Simulation summary

We ran PW91 on MnPtNi6 (space group P4/mmm) and found that its total magnetic moment per atom is 0.76 μB/atom. When Ta4NbVC4 (space group C2/m) is calculated with WC (remark: doubtful: it includes the strain energy of another functional's geometry), the E_f is -0.62 eV/atom. When PdPtSi2 (space group P21/m) is calculated with PET-OMat-S (machine-learned potential), the bulk elastic modulus is 157 GPa. When FeCo3 (space group Cmmm) (-2.4% isotropic strain within the (001) plane) is calculated with PBEsol, the total magnetic moment per atom is 1.82 μB/atom. When CaCd2As2 (space group P-3m1) (-1.5% (0001) biaxial strain, out-of-plane dimension fixed) is calculated with PBE, the average nearest-neighbor distance is 2.776 Å, the distance from arsenic to the closest atom in its first coordination shell is 2.710 Å and the distance from arsenic to the furthest atom in its first coordination sphere is 3.044 Å. When lanthanum cobalt oxide (space group Imma) is calculated with LDA, the DOS near EF (about ±0.2 eV) is 0.643 states/eV per atom and the largest on-site spin moment is 0.000 Bohr magnetons. Measurements on PtFe (P4/mmm) find a volume of 13.70 Å³/atom (diffraction). We ran PET-OMat-S (machine-learned potential) on PtFe (space group Pm-3m) (remark: not the ground state) and found that its mean atomic volume is 14.2 Å3/atom. When Pb2ZrTiO6 (space group Pmm2) (+3.6% biaxial strain in the (001) plane, other dimensions held) is calculated with rVV10, the calculated Eg (direct) is 2.347 eV. When Cd2SeTe (space group P3m1) (uniaxially strained by -1% along [1-100]) is calculated with PBEsol, the strain energy per atom is 0.433 meV atom⁻¹ and the uniaxial stress (+ tensile, − compressive) is -0.404 GPa. We ran r2SCAN on smithsonite (zinc carbonate) (space group R-3c) (under 20 GPa pressure) and found that its calculated Eg (direct) is 5.203 eV. When HfSnSe4 (space group I-4) (keeping the HfSnS4 lattice) is calculated with PBE, the electron effective mass is 0.67 m_e. We ran PBE on HfTi4N5 (space group Immm) (at 4 GPa) and found that its mean atomic volume is 9.9 Å3/atom. We ran PBE on a 2D sheet of ZrSn2S6 and found that its electron affinity is 5.74 eV. When Ca3Cr2O7 (space group Cmc21) is calculated with PBE+U, the E_f is -2.75 eV/atom. We ran MACE-MPA-0 (machine-learned potential) on Cu2ZnHfO4 (space group P-3m1) (remark: without LO-TO splitting) and found that its top zone-centre optical mode is 689 cm⁻¹. When ReCoCuPb (space group F-43m) is calculated with PBE, the E_f is 0.79 eV/atom. When Pb2HfTiO6 (space group Pmm2) (-1% biaxial strain in the (001) plane) is calculated with SevenNet-l3i5 (machine-learned potential), the strain energy per atom is 1.382 meV atom⁻¹ and the mean biaxial stress (tension positive) is -1.470 GPa. When Ga2SSe2 (space group P3m1) (under 3 GPa pressure) is calculated with LDA, the DOS near EF (about ±0.2 eV) is 0.302 states/eV per atom. When Mg3ZnO4 (space group P2/m) is calculated with HSE06, the calculated energy band gap is 4.51 eV. When In4Ga2PAs5 (space group C2) (-0.75% isotropic strain within the (001) plane) is calculated with PBEsol, the calculated energy band gap is 0.00 eV. When Ge9Si5 (space group R3m) is calculated with GFN1-xTB (tight binding) (remark: without LO-TO splitting), the top zone-centre optical mode is 372 cm⁻¹. We ran GFN1-xTB (tight binding) on Ge5Sn7 (space group Cm) and found that its mean atomic volume is 29.2 Å3/atom. When Sn2CGe (space group Pmn21) is calculated with PBEsol, the ρ_calc is 6.259 g cm⁻³, the average nearest-neighbor distance is 2.298 Å, the a-axis length is 3.881 Å, the unit cell dimension b is 7.996 Å, the lattice constant c is 5.506 Å and the average distance from the Sn site to the atoms in its nearest-neighbour shell is 2.242 Å. When Ta7NbC2N2 (space group Pm) (-2.4% isotropic strain within the (010) plane) is calculated with r²SCAN+SOC, the DOS near EF (about ±0.4 eV) is 0.348 states/eV per atom. When ZrSSe (space group P3m1) (uniaxially strained by -2.4% along [11-20]) is calculated with PBE+D3(BJ), the mean atomic volume is 22.7 Å3/atom. When Sc3V3Tl2C2 (space group P-4m2) is calculated with PBEsol, the total magnetic moment per atom is 0.28 μB/atom. We ran PBE on ZrTa2N3 (space group I4/mmm) and found that its DOS near EF (about ±0.2 eV) is 0.396 states/eV per atom. When Hf2S3Se (space group P3m1) is calculated with PBE+D3(BJ), the ρ_calc is 6.684 g cm⁻³, the average nearest-neighbor distance is 2.575 Å, the a-axis length is 3.534 Å, the lattice constant c is 12.22 Å and the ⟨dNN⟩ (Hf site, 6-fold coordination) is 2.587 Å. As measured, MnNi4 (alloy, Fm-3m) has a Young's modulus of 191 GPa (nanoindentation). We ran PET-OMat-S (machine-learned potential) on MnNi4 (space group I4/mmm) and found that its GH is 93.60 GPa, its isotropic Young's modulus in the Voigt–Reuss–Hill (VRH) scheme is 221.0 GPa, its elastic constant C11 is 252.1 GPa, its elastic constant C12 is -17.18 GPa, its elastic constant C13 is 90.76 GPa and its elastic constant C33 is 225.5 GPa. We ran optB88-vdW on SnPtS2Se2 (space group C2/m) and found that its DOS near EF (about ±0.2 eV) is 0.060 states/eV per atom. We ran PBE on TiGeO4 (space group Pmn21) (keeping the SnGeO4 lattice) (remark: without LO-TO splitting) and found that its top zone-centre optical mode is 716 cm⁻¹. We ran r2SCAN on scandium tantalate (space group Pnc2) and found that its directional harmonic mean hole mass ⟨1/mh*⟩⁻¹ is 2.716 m_e, its GH is 79.34 GPa and its isotropic Young's modulus in the Voigt–Reuss–Hill (VRH) scheme is 208.5 GPa.